DFT results

| formula | symmetry | case | expt. | theory | remark | result |
|---|---|---|---|---|---|---|
| Ge2Si | P3m1 | uniaxial strain ε = -0.75% along [11-20] | - | HSE06@PBE | - | computed minimum direct band gap 1.139 eV |
| TaNbMo2Al12 | Pmmm | uniaxial strain ε = -3.6% along [100] | - | DFT-PBEsol | - | volume per atom 15.1 Å^3/atom |
| Mg2PBr | - | isolated sheet | - | WC | doubtful | electron affinity 3.41 eV |
| VBrCl | Cm | - | - | PBE+D3(BJ) | - | directional harmonic mean hole mass ⟨1/mh*⟩⁻¹ 2.514 m0; largest local magnetic moment (spin contribution) 2.324 Bohr magnetons |
| NbNi3 | Pmmn | (010) in-plane biaxial strain of -1.2% | unstrained NbNi3 (Pmmn): volume 12.44 Å³/atom (diffraction) | PET-MAD-S 1.6 (machine-learned potential) | - | volume per atom 11.9 Å^3/atom |
| cubic barium titanate | - | uniaxial strain ε = -1.6% along [110] | - | DFT-r2SCAN | - | lowest ω_opt(Γ) (< 0 if imaginary) -240.7 cm-1 |
| cesium nickel chloride | P6_3/mmc | uniaxial strain ε = +1.2% along [0001] | - | r²SCANh | - | net spin moment 0.40 μB/atom |
| Ca2Fe2SiO7 | P2_1 | - | - | PBE+U | - | lattice constant a 5.199 angstrom; unit-cell edge length b 8.001 angstrom; lattice parameter c 7.944 angstrom; β (conventional cell) 90.50 ° |